DFT results

* BaPbF4 [P4/mmm]: DFT-PBEsol energy of formation -3.14 eV per atom
* Sc₂TiN₃ [Immm, no. 71]: r²SCAN+rVV10 energy of formation -2.20 eV per atom
* IrCuIn2 [Pmmm]: BLYP (remark: doubtful: it includes the strain energy of another functional's geometry) energy of formation 0.20 eV per atom
* MgHg₄SeTe₄ [Imm2, no. 44]: DFT (LDA) (remark: doubtful: it includes the strain energy of another functional's geometry) energy of formation -0.27 eV per atom
* Ga₄Al₂AsSb₅ [P3m1, no. 156]: DFT-r2SCAN energy of formation -0.26 eV per atom
* ordered Hf₀.₂Ti₀.₈Se₂ [P3̄m1, no. 164]: r²SCAN+rVV10 energy of formation -1.34 eV per atom
* RhIr₇ [Fm3̄m, no. 225]: DFT-HSE06 energy of formation 0.00 eV per atom
* SbAlO₂S [P4mm, no. 99]: LAK energy of formation -1.76 eV per atom
* NiCu2In [P4/mmm]: vdW-DF-C09 energy of formation 0.03 eV per atom
* HgYAuGa [F-43m]: PET-OMat-S (machine-learned potential) energy of formation -0.45 eV per atom
* AgBrCl [P2₁/m, no. 11]: r²SCAN+D4 (remark: doubtful: it includes the strain energy of another functional's geometry) energy of formation -0.51 eV per atom
* CaZnGa₆ [P4/mmm, no. 123]: vdW-DF3-opt1 (remark: doubtful: it includes the strain energy of another functional's geometry) energy of formation -0.15 eV per atom
* Hf₂Te [I4/mmm, no. 139]: DFT-r2SCAN energy of formation -0.34 eV per atom
* Cs₂Li₄BiSb [Pmm2, no. 25]: DFT-PBEsol energy of formation -0.55 eV per atom
* Cd4S3Te [R3m]: PET-OMAD-S (machine-learned potential) energy of formation -0.54 eV per atom
* SnHg4Se4Te [I-4m2]: DFT (LDA) energy of formation -0.13 eV per atom
* MgGa₂SiN₄ [I4̄2m, no. 121]: r²SCAN+D3(BJ)-ATM energy of formation -1.03 eV per atom
* KNa₂Au₃SbP [R3m, no. 160]: DFT-HSE06 energy of formation -0.46 eV per atom
* ordered Mg₀.₂₅Hg₀.₇₅O [Cmmm, no. 65]: SevenNet-l3i5 (machine-learned potential) energy of formation -0.72 eV per atom
* Cs₂MgZnSTe₂ [Cm, no. 8]: DFT-r2SCAN energy of formation -1.19 eV per atom
* InYCu4 [F-43m]: DFT-HSE06 energy of formation -0.34 eV per atom
* ordered PbS₀.₆Se₀.₄ [R3̄m, no. 166]: DFT-HSE06 energy of formation -0.58 eV per atom
* MgVI₄ [R3̄m, no. 166]: r²SCAN+rVV10 (remark: doubtful: it includes the strain energy of another functional's geometry) energy of formation -1.31 eV per atom
* BaSi [Cmcm]: RPA@r²SCAN energy of formation -0.49 eV per atom [expt.: formation enthalpy -100 kJ/mol (give or take 0.03, by Knudsen effusion)]